First-principles data

When NbAl5 (space group P6_322) is calculated with LDA (VWN) (remark: doubtful), the electronic density of states near the Fermi level (within about 0.4 eV) is 0.499 states/eV per atom.
We ran PBEsol on Fe2TeSeS2 (space group Pm) (2/2 SL) and found that its volume per atom is 15.6 A^3/atom.
When MoWB8 (space group Pmmm) (1/1 SL) is calculated with PET-MAD-S 1.6 (machine-learned potential), the volume per atom is 8.4 A^3/atom.
We ran PBEsol on IrPtNi2GeSi3 (space group Pm) (1/1 SL) and found that its electronic density of states near the Fermi level (within about 0.4 eV) is 0.265 states/eV per atom.
When SrH2 (space group Fm-3m) is calculated with PBE+D3(BJ), the G_VRH is 25.66 GPa, the Young's modulus (Voigt–Reuss–Hill average) is 62.63 GPa, the C11 is 71.90 GPa, the C12 is 20.04 GPa, the C44 is 25.49 GPa and the Hill-averaged Poisson ratio is 0.220.
We ran r2SCAN+rVV10 on a 2D slab of BiSbSTe2 (bilayer, 0° twist, Te atop Te) (remark: doubtful) and found that its electron affinity (EA) is 5.53 eV.
We ran LDA on CoNiGeSi (space group Pm) (2/2 SL) and found that its electronic density of states near the Fermi level (within about 0.4 eV) is 0.460 states/eV per atom.
We ran PBE+D3(BJ) on a 2D slab of PtSe2 and found that its VBM depth below vacuum is 5.64 eV.
We ran PBE on HfZrN2 (space group P-6m2) and found that its a-axis lattice constant is 3.173 angstrom, its lattice constant c is 5.471 angstrom, its density ρ is 10.36 g/cm3, its average nearest-neighbor distance ⟨dNN⟩ is 2.281 angstrom and its average bond length from Hf to its 6 closest atoms is 2.275 angstrom.
We ran r²SCAN on MnFeCo (space group I4mm) and found that its electronic density of states near the Fermi level (within about 0.4 eV) is 0.729 states/eV per atom, its DOS spin polarization near EF is 29.68 % and its maximum local spin moment is 2.931 μB.
We ran PBEsol on Cs2IBr (space group Pmma) (4/4 SL) and found that its mh* (harmonic average over directions) is 0.962 mₑ.
We ran WC on CdMg3S4 (space group Cm) and found that its CBM effective mass is 0.22 mₑ.
We ran GW (G₀W₀@PBE) on cubic perovskite SrZrO3 and found that its theoretical electronic band gap is 4.97 eV.
We ran HSE06 on a sheet of Cr2Se2Te (two layers, turned 180°, Te over Cr) and found that its maximum local spin moment is 3.355 μB.
We ran LAK on MnCdSn2N2P2 (space group P3m1) (1/1 SL) and found that its electronic density of states near the Fermi level (within about 0.4 eV) is 0.376 states/eV per atom, its DOS spin polarization near EF is -0.48 % and its maximum local spin moment is 3.052 μB.
When a 2D slab of Ta2SiS2 (bilayer, 180° twist, S on top of S) is calculated with r²SCAN, the electronic density of states near the Fermi level (within about 0.2 eV) is 0.315 states/eV per atom.
When Pd2Cu2InSnBi2 (space group P3m1) (1/1 SL) is calculated with PBEsol, the electronic density of states near the Fermi level (within about 0.4 eV) is 0.372 states/eV per atom.
When BaSrCd4As4 (space group P-3m1) (1/1 SL) is calculated with r²SCAN, the density ρ is 6.026 g/cm3, the average nearest-neighbor distance ⟨dNN⟩ is 2.846 angstrom, the a-axis lattice constant is 4.517 angstrom, the lattice constant c is 15.19 angstrom, the average bond length from Ba to its 6 closest atoms is 3.317 angstrom and the average bond length from Sr to its 6 closest atoms is 3.205 angstrom.
When AuNiPdSn (space group P3m1) is calculated with PBEsol, the volume per atom is 17.7 A^3/atom.
We ran PBE on Mn6Hg2CN (space group P4/mmm) and found that its density ρ is 9.570 g/cm3, its average nearest-neighbor distance ⟨dNN⟩ is 2.180 angstrom, its a-axis lattice constant is 4.028 angstrom, its lattice constant c is 8.093 angstrom and its average bond length from Hg to its 12 closest atoms is 2.853 angstrom.
We ran PBEsol on Cs2WBr3Cl3 (space group R-3m) (2 + 2 superlattice) and found that its formation energy from the elements is -1.33 eV/atom.
When TaNbW2S4Se4 (space group Pm) (1/1 SL) is calculated with LDA, the electronic density of states near the Fermi level (within about 0.4 eV) is 0.435 states/eV per atom.
We ran r²SCAN on Ni2SSe (space group P-6m2) and found that its volume per atom is 14.2 A^3/atom.
When TaGeSi (space group Fdd2) is calculated with MS2 (remark: doubtful: it includes the strain energy of another functional's geometry), the formation energy from the elements is -0.26 eV/atom.
When KLiTaNbO6 (space group R3) (2 + 2 superlattice) is calculated with r2SCAN+D3(BJ)-ATM, the volume per atom is 12.3 A^3/atom.
We ran r²SCAN on Ti2SiPb (space group Pmmm) (remark: doubtful: it includes the strain energy of another functional's geometry) and found that its formation energy from the elements is -0.11 eV/atom.
We ran PBEsol on Ca2Mg2As2IBr (space group Pmm2) (1/1 SL) and found that its CBM effective mass is 0.20 mₑ.
When VSnSe2S2 (space group P2/m) (2 + 2 superlattice) is calculated with PBE+D3(BJ), the density ρ is 5.188 g/cm3, the average nearest-neighbor distance ⟨dNN⟩ is 2.475 angstrom, the a-axis lattice constant is 6.450 angstrom, the lattice constant b is 3.483 angstrom, the lattice constant c is 11.16 angstrom and the cell angle beta (conventional cell) is 91.44 deg.
When ScAlN2 (space group C2/m) is calculated with PBEsol, the formation energy from the elements is -1.63 eV/atom.
When FeB (space group Cmcm) is calculated with PBE, the electronic density of states near the Fermi level (within about 0.4 eV) is 0.747 states/eV per atom, the DOS spin polarization near EF is -45.44 % and the maximum local spin moment is 1.385 μB. In experiments on FeB (Pnma), the ordered moment is 1.1 μB (for Fe, 4 K, magnetisation).
We ran PBEsol on NaInSe2 (space group I-42d) and found that its volume per atom is 29.9 A^3/atom. When NaInSe2 (R-3m) is measured, the volume is 23.79 Å³/atom (diffraction).
We ran PBEsol on ScNbRu2 (space group Fm-3m) and found that its electronic density of states near the Fermi level (within about 0.4 eV) is 0.286 states/eV per atom.